Crystal & Symmetry & Case & Theory & Remark & Result & experiment \\
\hline
half-Heusler BiPtLu & F-43m & - & vdW-DF-cx & - & volume 24 Å³ per atom & - \\
gray antimony (Sb) & - & - & RPBE & - & bulk modulus 26 GPa & bulk modulus = 39.8 GPa \\
layered LiCoO2 & R-3m & - & rev-vdW-DF2 & - & volume 8 Å³ per atom & volume = 8.04 Å³/atom (298 K, diffraction) \\
Ba5In4Te4S7 & Imm2 & - & HSEsol & - & computed band gap 2.0 eV & band gap = 2.13 eV (optical absorption edge) \\
half-Heusler SnPdHf & - & - & r2SCAN+D3 & - & computed least direct gap 1.56 eV & - \\
cesium iodate & R3m & at the r²SCAN equilibrium geometry & B3LYP & - & computed least direct gap 4.69 eV & band gap = 4.2 eV (powder) \\
CaCuP2O7 & P21/c & - & HSEsol & - & volume 12 Å³ per atom & volume = 11.77 Å³/atom (diffraction) \\
diamond cubic Si & Fd-3m & on the r2SCAN structure & QSGW with the vertex & - & computed least direct gap 3.36 eV & smallest direct gap = 3.4 eV (298 K, at Γ) \\
B19 PtMo & - & - & HSE06 & - & volume 15 Å³ per atom & - \\
tetragonal strontium molybdate & - & - & optB86b-vdW & - & lattice constant a 5.406 Å; lattice constant c 11.999 Å & a = 5.39, c = 12.02 Å (tetragonal) \\
ReB4 & P63/mmc & - & optB86b-vdW & - & isotropic shear modulus 220 GPa; isotropic Young's modulus 535 GPa; isotropic Poisson's ratio 0.214; elastic constant C11 568 GPa; elastic constant C12 128 GPa; elastic constant C13 122 GPa & - \\
Cr₂Ca₃Si₃O₁₂ & Ia-3d & - & vdW-DF3-opt2 & - & bulk modulus 155 GPa & bulk modulus = 162 GPa (uvarovite, adiabatic) \\
orthorhombic BaBr2 & Pnma & on the r2SCAN+rVV10 structure & r2SCAN+rVV10 with independent particles and HSE06's gap, where absorption reaches 1 per μm & - & computed optical gap 5.90 eV & - \\
hexagonal close-packed zinc & - & - & LAK & without LO-TO splitting & top optical phonon 172 cm⁻¹ & highest zone-centre phonon = 4.57 THz (hcp, 80 K, Γ3+ mode) \\